Experimentally, undoped LaVO4 (monoclinic monazite, P21/c) has a band gap of 3.5 eV (powder). We ran HSE06 hybrid DFT on S substituting for O (site 2 of 4) in LaVO4 (space group P21/c) (1 in 16) and found that its calculated widest gap near the Fermi level is 4.080 eV and its calculated gap between filled and empty levels is 4.080 eV.
We ran DFT (PBEsol) on the (311) CrRh3 surface (space group Pm-3m, no. 221) (d_slab = 4.5 Å) and found that its work function is 5.02 eV.
We ran PBEsol+DMFT on a Zr substitutional on Nb in cubic BaNbO3 (dopant: Zr, 14.3%) and found that its largest lasting moment of a d shell in the paramagnet is 0.198 μB and its largest instantaneous moment of a d shell is 1.485 μB.
When a neutral O vacancy defect (next to 1 Mn) in Y2MnAsO8 (space group I-4m2, no. 119) (supercell of 36 atoms) is calculated with r2SCAN meta-GGA (remark: doubtful), the calculated widest gap near the Fermi level is 0.779 eV.
When Ga2Al2N3As (space group Cm, no. 8) is calculated with r2SCAN+SOC, the density of states within about 0.4 eV of the Fermi level is 0.040 states/eV per atom.
When a Pt substitutional on Cd in CdSiP2 chalcopyrite (substituted fraction x = 1/10) is calculated with r2SCAN meta-GGA, the substitution energy is 0.42 eV.
We ran r2SCAN+rVV10 on a Ta substitutional on W (site 1 of 2) in NbW2MoS8 (space group P1, no. 1) (substituted fraction x = 1/6) and found that its substitution energy is -0.75 eV.
When SiS2 (space group P4_2/nmc, no. 137) is calculated with HSE06+D3(BJ), the hole mass (harmonic mean over directions) is 0.883 m_e.
When ZnInNO (space group Pca2_1, no. 29) is calculated with mBEEF, the onset of strong absorption (10 per μm) is 2.237 eV, the reflectance at 589 nm is 17.27 %, the refractive index at 589 nm is 2.326, the extinction coefficient at 589 nm is 0.429, the refractive index at 193 nm is 2.074 and the extinction coefficient at 193 nm is 0.890.
We ran HISS on V3Cr4 (space group R3m) and found that its calculated band gap is 0.00 eV.
When neutral antisite Os on the Rb sublattice in Rb2OsF2Cl4 (space group C2/m, no. 12) (supercell of 36 atoms) is calculated with HSE06 hybrid DFT, the calculated gap between filled and empty levels is 1.283 eV, the net spin moment of the cell is 7 μB and the largest spin moment on one atom is 1.169 μB.
We ran HISS on the (110) MgY2F8 surface (space group C2/m, no. 12) (d_slab = 11.0 Å) and found that its ionization potential is 10.35 eV.
When a Ge substitutional on In in InAl2As3 (space group Cc, no. 9) (substituted fraction x = 1/8) is calculated with r2SCAN meta-GGA (remark: doubtful), the substitution energy is 1.58 eV.
We ran DFT-LDA on a neutral As vacancy defect (site 1 of 4) in Ga7AlP4As4 (space group R3m, no. 160) (48-atom host supercell, chemical potentials taken from the elemental phases) (remark: doubtful: it includes the strain energy of another functional's geometry) and found that its defect formation energy is 3.32 eV.
We ran r2SCAN+rVV10 on a neutral Ti-on-Sc antisite (site 3 of 5) in Sc12TiIn3 (space group P4/mmm) (32-atom cell) and found that its density of states within about 0.4 eV of the Fermi level is 1.358 states/eV per atom.
We ran DFT-LDA on the (110) TiNbWAl surface (space group F-43m, no. 216) (d_slab = 9.0 Å) and found that its density of states within about 0.2 eV of the Fermi level is 0.780 states/eV per atom.
We ran MACE-MPA-0 (machine-learned potential) on a neutral Co vacancy defect in YCo4Ni8 (space group C2/m, no. 12) (26-atom host supercell, chemical potentials taken from the elemental phases) and found that its defect formation energy is 1.16 eV.
We ran r2SCAN+rVV10 on CrMnIrSi (space group F-43m, no. 216) and found that its density of states within about 0.4 eV of the Fermi level is 0.425 states/eV per atom, its spin polarisation near the Fermi level is 28.36 % and its largest spin moment on one atom is 3.947 μB.
We ran HSE06 hybrid DFT on a neutral Sc vacancy in Sc4TiAs5 (space group I4/m) (40-atom cell, from the pure elements) (remark: doubtful: it includes the strain energy of another functional's geometry) and found that its defect formation energy is 4.24 eV.
We ran HSE06 hybrid DFT on the (110) surface of IrRh (space group Pmmn) (4.4 Å film) (remark: doubtful) and found that its density of states within about 0.2 eV of the Fermi level is 0.995 states/eV per atom.
We ran r2SCAN meta-GGA on the (100) YCuSb2 surface (space group P4/nmm, no. 129) (d_slab = 6.4 Å) and found that its mean distance to the nearest neighbour is 2.786 Å, its distance between the film's outermost nuclei is 4.956 Å and its shortest distance between two atoms is 2.503 Å.
We ran HSEsol on a Ga substitutional on Cu in MnPtCu2 (space group I4/mmm, no. 139) (dopant: Ga, 25%) and found that its density of states within about 0.4 eV of the Fermi level is 0.225 states/eV per atom, its spin polarisation near the Fermi level is -3.73 %, its net spin moment of the cell is 8.663 μB and its largest spin moment on one atom is 4.253 μB.
When a neutral O interstitial defect in Y3ScIn4N8 (space group Cm, no. 8) (supercell of 32 atoms) is calculated with MS1, the calculated widest gap near the Fermi level is 1.427 eV and the calculated gap between filled and empty levels is 1.427 eV.
When the (100) surface of Si3Ge2Sn (space group I-4m2) (8.0 Å film, hydrogen-capped) is calculated with WC, the ionization potential is 4.29 eV.